GGA-PBEsol predicts that BaNi2As2 [I4/mmm] (at 20 GPa) has a calculated electronic band gap of 0.00 eV. In the lab, BaNi2As2 (C2/m) at ambient pressure shows a band gap of 0 eV (a metal, no gap).
r²SCAN predicts that AgAu2Sn [Pmm2] (+1.2% uniaxial strain along [010]) has a calculated electronic band gap of 0.00 eV.
r²SCAN gives inverse Heusler Mn2CoAl a calculated electronic band gap of 0.00 eV.
SCAN predicts that WRuGeSi3 [P4mm] has a calculated electronic band gap of 0.00 eV.